Computed values

We ran r²SCAN+rVV10 on GaTi4Se8Cl3 [No. 156] and found that its crystal density is 4.11 g/cm^3, its E_compound − E_competing phases is 64 meV/atom, its energy of cohesion is 4.30 eV atom⁻¹ and its electronic DOS g(E_F) is 0.11 per eV per atom.

When Bi2Cu4O5 [C2] is calculated with DFT-r2SCAN, the E_form is -0.83 eV atom⁻¹.

We ran DFT-r2SCAN on Ra8SnO6 [No. 139] and found that its average volume per atom is 28.5 A^3/atom.

When YNi3P3 [No. 139] is calculated with DFT-r2SCAN, the average volume per atom is 14.5 A^3/atom.

When RbBa4TaNb12O22 [No. 107] is calculated with DFT-r2SCAN, the modulus of rigidity is 91 GPa and the modulus of elasticity in tension is 230 GPa.

We ran r²SCAN+D4 on Ge2Si5H2 [No. 8] and found that its modulus of rigidity is 19 GPa and its modulus of elasticity in tension is 46 GPa.

We ran r²SCAN+rVV10 on MgInF3 [Pm-3m] and found that its crystal density is 4.89 g/cm^3, its E_compound − E_competing phases is 93 meV/atom and its energy of cohesion is 4.41 eV atom⁻¹.

We ran DFT-r2SCAN on the (001) surface of Y4BiSe4 [I4/m] (remark: on (001), next to Bi and Y) and found that its E_a(H2(g) dissociative adsorption, r2SCAN) is 1.11 eV, its E_a(H2* dissociation, r2SCAN) is 1.30 eV, its r²SCAN transition state energy for dissociative chemisorption of H2 is 1.11 eV and its r2SCAN dissociative adsorption energy of H2 (adjacent fragments) is 1.04 eV.

Experimentally, CuBS2 (I-42d) has a band gap of 3.61 eV (powder, UV-Vis diffuse reflectance). When CuBS2 [No. 33] is calculated with DFT-r2SCAN, the calculated bandgap energy is 2.40 eV.

When In3SbO6 [R-3] is calculated with DFT-r2SCAN, the E_form is -1.70 eV atom⁻¹.

We ran DFT-r2SCAN on Zr5TaNi6 [No. 38] and found that its net magnetization is 0.00 μB per atom.

We ran DFT-r2SCAN on ScH2I [P21/m] and found that its calculated smallest direct gap is 1.79 eV.

We ran the study of a magnetic slab (r²SCAN) on Mn2AsTe [I-42d] and found that its excess magnetic moment of the highest-moment element at the surface relative to the bulk is -0.01 μB.

Measurements on CuFeS2 (I-42d) find a formation enthalpy of -190.4 kJ/mol (tetragonal, 298 K). When CuFeS2 [I-42d] is calculated with DFT-r2SCAN, the E_form is -0.55 eV atom⁻¹.

When CsRbNi9In11 [No. 160] is calculated with r²SCAN+rVV10, the net magnetization is 0.00 μB per atom.

We ran r²SCAN+rVV10 on ordered Ga0.875Al0.125P [No. 216] and found that its E_form is -0.54 eV atom⁻¹.

When La11TcTe12S6 [No. 8] is calculated with r²SCANh, the calculated bandgap energy is 1.32 eV.

When Ca2SnTe3 [No. 164] is calculated with r²SCAN+rVV10, the crystal density is 5.00 g/cm^3, the E_compound − E_competing phases is 35 meV/atom and the energy of cohesion is 3.91 eV atom⁻¹.

We ran DFT-r2SCAN on V4C3S2 (0001) [No. 164] (remark: on (0001), next to S) and found that its E_a(H2O(g) dissociative adsorption, r2SCAN) is 3.06 eV, its E_a(H2O* dissociation, r2SCAN) is 3.17 eV, its r²SCAN transition state energy for dissociative chemisorption of H2O is 3.06 eV and its r2SCAN dissociative adsorption energy of H2O (adjacent fragments) is 3.04 eV.

When CeP2O7 [No. 205] is calculated with r²SCAN+U, the average volume per atom is 17.3 A^3/atom.

We ran r²SCANh on BiAuO2 [No. 63] and found that its average volume per atom is 17.9 A^3/atom.

We ran DFT-r2SCAN on MnGeO4 [P42/m] and found that its K_0 is 147 GPa.

When TaW10Mo3As [No. 156] is calculated with DFT-r2SCAN, the net magnetization is 0.00 μB per atom.

In experiments on AgTaS3 (phase not stated), the density is 6.82 g/cm³ (orthorhombic, layered). When AgTaS3 [No. 63] is calculated with DFT-r2SCAN, the crystal density is 6.86 g/cm^3, the E_compound − E_competing phases is 11 meV/atom and the energy of cohesion is 4.74 eV atom⁻¹.